DFT results

We ran GFN1-xTB (tight binding) on SSe5Zr3 [P3m1] (at p = 2 GPa) (remark: doubtful: it relaxed to a cell whose proportions differ from the given one's by over 8%; without LO-TO splitting) and found that its maximum zone-center phonon frequency (no LO-TO splitting) is 263 cm-1. When CaCdMg2O4 [Cmmm] (biaxially strained by +1.5% in the (001) plane) is calculated with r²SCAN+D3(BJ)-ATM (remark: without LO-TO splitting), the maximum zone-center phonon frequency (no LO-TO splitting) is 578 cm-1. We ran vdW-DF3-opt2 on HfS6Sn2 [R-3] (remark: without LO-TO splitting) and found that its maximum zone-center phonon frequency (no LO-TO splitting) is 319 cm-1. We ran HSE06 on dicopper tin trisulfide [Imm2] (at p = 3 GPa) (remark: without LO-TO splitting) and found that its maximum zone-center phonon frequency (no LO-TO splitting) is 387 cm-1. We ran r²SCAN on CuPd [P4/mmm] (lattice fixed to that of AuCu) (remark: without LO-TO splitting) and found that its maximum zone-center phonon frequency (no LO-TO splitting) is 182 cm-1. When AlLa2OSr [P4/mmm] is calculated with GGA-PBEsol (remark: without LO-TO splitting), the maximum zone-center phonon frequency (no LO-TO splitting) is 349 cm-1. Measurements on unstrained PbO2 (P42/mnm) find a highest zone-centre phonon of 653 cm⁻¹ (Raman). When plumbic oxide [I4_1/amd] (biaxially strained by -3% in the (100) plane) is calculated with GGA-PBEsol (remark: without LO-TO splitting), the maximum zone-center phonon frequency (no LO-TO splitting) is 685 cm-1. We ran SevenNet-l3i5 (machine-learned potential) on AlFe2MoN [P4/mmm] (remark: without LO-TO splitting) and found that its maximum zone-center phonon frequency (no LO-TO splitting) is 598 cm-1. When AlB3GaN5 [R3m] (at p = 5 GPa) is calculated with r²SCAN (remark: without LO-TO splitting), the maximum zone-center phonon frequency (no LO-TO splitting) is 1255 cm-1. When CaS2Sn [P4/mmm] is calculated with r²SCAN (remark: without LO-TO splitting), the maximum zone-center phonon frequency (no LO-TO splitting) is 222 cm-1. When AlCu2Sr2 [Immm] is calculated with GGA-PBEsol (remark: without LO-TO splitting), the maximum zone-center phonon frequency (no LO-TO splitting) is 295 cm-1. When PdS4Sn [C2/m] is calculated with r²SCAN+D3(BJ) (remark: without LO-TO splitting), the maximum zone-center phonon frequency (no LO-TO splitting) is 342 cm-1. We ran r²SCAN on C3Ir2NPb4Pt2 [Fmmm] (remark: without LO-TO splitting) and found that its maximum zone-center phonon frequency (no LO-TO splitting) is 971 cm-1. When SrPdNi [Imma] is calculated with GGA-PBEsol (remark: without LO-TO splitting), the maximum zone-center phonon frequency (no LO-TO splitting) is 211 cm-1. When F4MgRbTl [I4mm] is calculated with r²SCAN (remark: without LO-TO splitting), the maximum zone-center phonon frequency (no LO-TO splitting) is 444 cm-1. We ran GGA-PBEsol on strontium zincate [R-3m] ((10-10) in-plane biaxial strain of +2%, no out-of-plane cell relaxation) (remark: without LO-TO splitting) and found that its maximum zone-center phonon frequency (no LO-TO splitting) is 727 cm-1. We ran GGA-PBEsol on Nb3Al5 [Fmm2] (remark: without LO-TO splitting) and found that its maximum zone-center phonon frequency (no LO-TO splitting) is 315 cm-1. We ran r²SCAN on Au4Hg2La5Y [I4mm] (remark: without LO-TO splitting) and found that its maximum zone-center phonon frequency (no LO-TO splitting) is 126 cm-1. We ran GGA-PBEsol on Al3InPSb3 [R3m] (lattice fixed to that of GaAl3PSb3) (remark: without LO-TO splitting) and found that its maximum zone-center phonon frequency (no LO-TO splitting) is 438 cm-1. We ran GGA-PBEsol on ZnGa2STe2Se [P1] (-0.8% biaxial strain in the (100) plane) (remark: without LO-TO splitting) and found that its maximum zone-center phonon frequency (no LO-TO splitting) is 316 cm-1. When LaS4Tl2Y [P2/m] (biaxially strained by +0.8% in the (001) plane) is calculated with r²SCAN (remark: without LO-TO splitting), the maximum zone-center phonon frequency (no LO-TO splitting) is 263 cm-1. Experiment gives GaN (F-43m) a highest zone-centre phonon of 552 cm⁻¹. When zinc-blende gallium mononitride is calculated with PET-OMAD-S (machine-learned potential) (remark: without LO-TO splitting), the maximum zone-center phonon frequency (no LO-TO splitting) is 530 cm-1. When MoPt2 [Immm] (under uniaxial strain of -3% in the [010] direction, other dimensions fixed) is calculated with MEAM (force field) (remark: without LO-TO splitting), the maximum zone-center phonon frequency (no LO-TO splitting) is 236 cm-1. We ran r²SCAN+D3(BJ) on Hf2Se8TiZr [P3m1] (remark: without LO-TO splitting) and found that its maximum zone-center phonon frequency (no LO-TO splitting) is 278 cm-1.